DFT results

orthorhombic Sr3SeTe2 in Immm, No. 71; DFT (PBEsol); bulk modulus 38 GPa
tetragonal AlLaLi2O4 in I-42m, No. 121; DFT (PBEsol); cell volume per atom 11.1 Å^3/atom
rhombohedral Al2Ga2BAs5 in R3m, No. 160; MS2; calculated lowest direct band-gap energy E_dir 0.606 eV
trigonal SnGeSi4 in P3m1, No. 156, +1.6% uniaxial strain along [0001], other dimensions held; r2SCAN meta-GGA; min. optical phonon freq. at Γ (imag. as negative) 42.85 1/cm
orthorhombic ZrWSi2 in Imm2, No. 44; HISS; mean density of states in a window of roughly ±0.2 eV centred on EF 0.310 states/eV per atom; avg. Fermi velocity vF 6.268 10⁵ m/s
orthorhombic ZnHgCd2Te3S in Pmm2, No. 25; SevenNet-l3i5 (machine-learned potential); cell volume per atom 31.9 Å^3/atom
CdSiPAs in I212121; optB88-vdW (remark: doubtful: it includes the strain energy of another functional's geometry); ΔHf -0.14 eV per atom
tetragonal AgCuCl2 in P-4m2, No. 115; r2SCAN meta-GGA; cell volume per atom 22.5 Å^3/atom
orthorhombic HgPb2STe2 in Imm2, No. 44; DFT (PBEsol); calculated band-gap energy 0.00 eV
rhombohedral Mg2SrTeO6 in R-3, No. 148, at 7.5 GPa; GW (G0W0@HSE06); calculated lowest direct band-gap energy E_dir 7.188 eV
orthorhombic NbTa2HfC4 in Pmmm, No. 47; r2SCAN meta-GGA; mean density of states in a window of roughly ±0.2 eV centred on EF 0.299 states/eV per atom
monoclinic AlInTe2 in Cm, No. 8; HSE06 hybrid DFT; cell volume per atom 32.6 Å^3/atom
orthorhombic MoW2TiSi8 in Pmmm, No. 47; DFT (PBEsol); bulk modulus 206 GPa
monoclinic ScYLa2O8 in Cm, No. 8; MACE-MPA-0+D3(BJ) (machine-learned potential); vt (polycrystal) 2.775 km s⁻¹; Debye temperature derived from elastic moduli 389.8 K
tetragonal Al6GaP7 in I-4m2, No. 119; r2SCAN meta-GGA; hole effective mass (harmonic mean over directions) 0.353 mₑ
Cu2Si2S3O3 in Pmm2; rVV10; net magnetization 0.02 Bohr magnetons per atom
tetragonal AlCuSrSi2 in I-4m2, No. 119; LDA+SOC (remark: doubtful: it includes the strain energy of another functional's geometry); ΔHf -0.38 eV per atom
orthorhombic GaInCu2Se2S2 in Fmm2, No. 42; r2SCAN meta-GGA; ΔHf -0.62 eV per atom
hexagonal AlB2 (aluminum diboride) in P6/mmm, No. 191; DFT (PBEsol); ρab (phonon-limited, 300 K) 3.800 μΩ·cm; phonon-limited resistivity along the c axis at 300 K 3.280 μΩ·cm; electron-phonon coupling strength λ 0.425; mean free path of electrons at 300 K 29.09 nm
rhombohedral SiGe in R-3m, No. 166; GLLB-SC; calculated band-gap energy 0.76 eV [lab value: Si0.5Ge0.5 (alloy, amorphous): optical gap 1.45 eV (film, hydrogenated a-Si,Ge:H, about 50 at.% Ge, glow discharge, Tauc plot)]
Li2InGaO4 in I-4; DFT (PBEsol); ΔHf -1.88 eV per atom
trigonal Zn4CdMg3Te8 in P3m1, No. 156; PBEsol+D3 (remark: doubtful: it includes the strain energy of another functional's geometry); ΔHf -0.40 eV per atom
rhombohedral Sn4Ag3 in R-3m, No. 166; r2SCAN meta-GGA; cell volume per atom 24.1 Å^3/atom
SnSe2 in R-3m, at 3 GPa; r2SCAN+rVV10; cell volume per atom 24.6 Å^3/atom [lab value: SnSe2 (P-3m1) at ambient pressure: volume 25.64 Å³/atom (diffraction)]
hexagonal AuIrLa in P-6m2, No. 187; HSE06 hybrid DFT (remark: doubtful: it includes the strain energy of another functional's geometry); ΔHf -0.47 eV per atom
tetragonal Ni2MoZrGe4 in P4mm, No. 99; MACE-MPA-0 (machine-learned potential) (remark: without LO-TO splitting); highest phonon wavenumber at q = 0 (without LO–TO splitting) 259 1/cm
MoAu2Cu in P4/mmm; PET-OMat-S (machine-learned potential); ΔHf 0.11 eV per atom
hexagonal GaPtHf in P-6m2, No. 187; PET-OMat-S (machine-learned potential); bulk modulus 133 GPa
rhombohedral NbYN2 in R-3m, No. 166; r2SCAN meta-GGA; mean density of states in a window of roughly ±0.2 eV centred on EF 0.365 states/eV per atom; avg. Fermi velocity vF 5.356 10⁵ m/s; direction-averaged Drude plasma frequency 5.369 eV; basal-plane Drude plasma energy ħω_p 5.903 eV; ħω_p,c 4.099 eV; ρ0λ averaged over transport directions 10.92 10⁻¹⁶ Ω m²
cubic NbSnBa2O6 in Fm-3m, No. 225; r2SCAN meta-GGA; ΔHf -2.76 eV per atom
orthorhombic InCuAuPt in F222, No. 22; GAM; cell volume per atom 17.0 Å^3/atom
monoclinic ZrKAsO5 in C2/c, No. 15; r2SCAN0+SOC; cell volume per atom 14.4 Å^3/atom